| Crystal | Symmetry | System | Method | Remark | Result | observed |
|---|---|---|---|---|---|---|
| cubic TaFe<sub>4</sub>Hg | F-43m | fixed TaFe<sub>4</sub>Zn cell | r2SCAN | - | mean nearest-neighbour distance 2.513 Å; average distance from the Hg site to its 16 nearest neighbors 2.824 Å | - |
| MoPt2-type VNi<sub>2</sub> | - | ε<sub>biax</sub> = +3.6% in the (001) plane | MEAM (force field) | doubtful: it relaxed to a cell whose proportions differ from the given one's by over 8% | total energy per atom referenced to zero strain 34.08 meV per atom; average of the two in-plane principal stresses (tension taken as positive) 11.74 GPa | - |
| hexagonal SrAuBi | P-6m2 | - | PET-MAD-S 1.6 (machine-learned potential) | - | volume 30.3 A^3/atom | SrAuBi (P63/mmc): volume = 28.80 Å³/atom (diffraction) |
| rhombohedral CsBr<sub>3</sub> | R-3m | - | r²SCAN0 | - | volume 58.5 A^3/atom | - |
| CaSnO3 | I4/mcm | on the lattice of SrSnO3 | HSE06 | - | calculated electronic band gap 3.39 eV | unstrained CaSnO3 (orthorhombic perovskite, Pnma): band gap = 4.4 eV |
| tetragonal NbW<sub>4</sub>Mo<sub>5</sub> | P4/mmm | - | PET-OMat-S (machine-learned potential) | - | heat of formation -0.04 eV atom⁻¹ | - |
| HfTaMoS6 | R3 | - | LDA | - | magnetic moment per atom 0.00 Bohr magnetons per atom | - |
| triclinic C<sub>18</sub>H<sub>10</sub>Cl<sub>2</sub>O<sub>2</sub>S<sub>2</sub> | P-1 | -3.6% [100] uniaxial strain, lateral dimensions fixed | r²SCAN+D3(BJ) | - | lowest Γ-point phonon frequency excluding acoustic modes (imaginary reported as negative) 62.01 cm^-1 | - |